Calculated properties

We ran r²SCAN on Bi2O2IBr (space group P4mm) and found that its electronic permittivity by r2SCAN is 6.50.

We ran r²SCAN on Tc2NiO8 (space group C2/c, #15) and found that its volume is 14.2 Å³ per atom.

When Mg2CaF6 (space group P-31m, #162) is calculated with HSE, the calculated least direct gap is 9.57 eV, the density is 2.96 g/cm³ and the energy above competing phases is 11 meV/atom.

When RbSiON (space group Pca21, #29) is calculated with r²SCAN, the formation energy is -1.81 eV per atom.

When Ra2CrF6 (space group I4/mmm) is calculated with r2SCAN+U (remark: the magnetic order is undecided), the largest atomic moment is 3.09 μB, the magnetisation is 0.32 T and the lead of parallel spins over the best other order is 0.0 meV per magnetic atom.

When Cu6GdO8I (space group Fm-3m, #225) is calculated with r²SCAN, the magnetic moment is 0.19 μB per atom.

We ran r2SCAN+rVV10 on Sn2P2S6 (space group P-1, #2) and found that its density is 3.37 g/cm³, its energy above competing phases is 11 meV/atom and its cohesive energy is 3.67 eV/atom. Experimentally, Sn2P2S6 (monoclinic, second modification) has a density of 3.6 g/cm³.

We ran r²SCAN on Ni2HfMgP2 (space group Pmn21, #31) and found that its calculated band gap is 0.00 eV.

We ran GGA-PBE on LiLa3Sb2Te3 (space group P63/mcm) and found that its density is 6.69 g/cm³, its energy above competing phases is 14 meV/atom, its cohesive energy is 4.31 eV/atom and its states at Fermi level is 0.17 per eV per atom.

When AlLa2O3N (space group I4mm, #107) is calculated with r²SCAN, the Fröhlich coupling α of the electrons is 1.52, the binding of the electrons' large polaron is 104.8 meV, the Fröhlich coupling α of the holes is 2.59, the binding of the holes' large polaron is 182.5 meV, the electronic permittivity behind the polarons is 5.42 and the static permittivity behind the polarons is 32.1.

We ran r2SCAN+rVV10 on SrScF5 (space group P4/nmm) and found that its density is 4.22 g/cm³, its energy above competing phases is 85 meV/atom and its cohesive energy is 5.74 eV/atom.

When Eu2IrH5 (space group I4mm) is calculated with r²SCAN, the largest atomic moment is 6.75 μB, the magnetisation is 1.55 T and the lead of parallel spins over the best other order is 9 meV per magnetic atom.

When Al4Sb3As (space group I-42m, #121) is calculated with r2SCAN+rVV10, the magnetic moment is 0.00 μB per atom.

When SnAsPS (space group Pmn21, #31) is calculated with r2SCAN+rVV10, the formation energy is -0.21 eV per atom.

We ran r²SCAN on VPbNaO4 (space group P-1, #2) (no spin) and found that its density is 4.72 g/cm³ and its cohesive energy is 4.98 eV/atom.

When defect chalcopyrite Ga2ZnSe4 is calculated with r²SCAN, the density is 5.10 g/cm³, the energy above competing phases is -26 meV/atom and the cohesive energy is 3.24 eV/atom. Experiment gives it a density of 5.21 g/cm³ (defect chalcopyrite, structure type marked uncertain).

We ran r2SCAN+rVV10 on Ru2Cs3Cl9 (space group R3m, #160) and found that its volume is 27.4 Å³ per atom. Measurements on Ru2Cs3Cl9 (P63/mmc) find a volume of 28.31 Å³/atom (diffraction).

We ran r²SCAN on Li2NaAsS4 (space group Pmn21, #31) and found that its volume is 21.8 Å³ per atom.

When GaPt3 (space group P63/m, #176) is calculated with r²SCAN, the magnetic moment is 0.00 μB per atom.

We ran r2SCAN+rVV10 on SbClF2 (space group Ama2) and found that its density is 3.82 g/cm³, its energy above competing phases is 31 meV/atom and its cohesive energy is 3.48 eV/atom.

We ran r2SCAN+U on CoCa3O5 (space group P4/ncc, #130) and found that its volume is 13.6 Å³ per atom.

We ran r2SCAN+rVV10 on MnTl3Br5 (space group Cmcm, #63) and found that its density is 6.51 g/cm³, its energy above competing phases is 70 meV/atom and its cohesive energy is 2.98 eV/atom.

We ran r²SCAN on KLiZn2P2 (space group P-3m1) and found that its density is 3.36 g/cm³, its energy above competing phases is 43 meV/atom and its cohesive energy is 2.61 eV/atom.

We ran r2SCAN+U on Mn3VF8 (space group P-31m) and found that its density is 4.02 g/cm³ and its energy above competing phases is 36 meV/atom.

When Fe5LaAs3 (space group P21/m, #11) is calculated with the learned potential PET-OMATPES, at its own relaxed structure and not DFT's, the volume in a learned potential, at its own relaxed structure is 16.14 Å³ per atom, the formation energy in a learned potential, at its own relaxed structures is -0.354 eV per atom and the energy above rivals in a learned potential, at its own relaxed structures is 107 meV per atom.

We ran r²SCAN on Heusler Ni2NbGa (space group Fm-3m) and found that its density is 8.90 g/cm³, its energy above competing phases is -2 meV/atom, its cohesive energy is 5.00 eV/atom and its states at Fermi level is 0.52 per eV per atom.

We ran GGA-PBE on Ti3B2S2 (space group P-6m2) and found that its shear modulus is 151 GPa and its Young's modulus is 354 GPa.

We ran r2SCAN+U on Mn3HgO6 (space group P2/m, #10) and found that its formation energy is -1.65 eV per atom.

We ran the Hubbard-I limit (on PBEsol, with multiplets scaled to measurement) on SmAuAs2 (space group Pnma) and found that its height of the empty 4f level above the Fermi level is 1.45 eV and its valence of the lanthanide in the Hubbard-I limit is 3.

We ran r²SCAN on TlZnK4P3 (space group P-6, #174) and found that its volume is 31.0 Å³ per atom.

We ran r²SCAN on InLa2Ge2 (space group P4/mbm, #127) and found that its volume is 26.6 Å³ per atom.

We ran r²SCAN on Ni2MgH3 (space group Cmce, #64) and found that its volume is 7.6 Å³ per atom.